First-principles data

Task: estimate the DD-RSH-CAM result for trigonal Zn3WCl12 in P-31m, #162.
Answer: computed DD-RSH-CAM band gap 3.83 eV

Q: What does PBE give for orthorhombic ScIrAs in Pnma, #62?
A: The volume is 16.7 Å3/atom.

Q: What does r2SCAN give for monoclinic OsZn2H6 in P21/c, #14?
A: The computed electronic band gap is 2.22 eV.

Q: What does r2SCAN give for tetragonal lithium metagallate in I41/amd, #141?
A: The volume is 8.6 Å3/atom.
When LiGaO2 (Pna21) is measured, the volume is 10.75 Å³/atom (diffraction).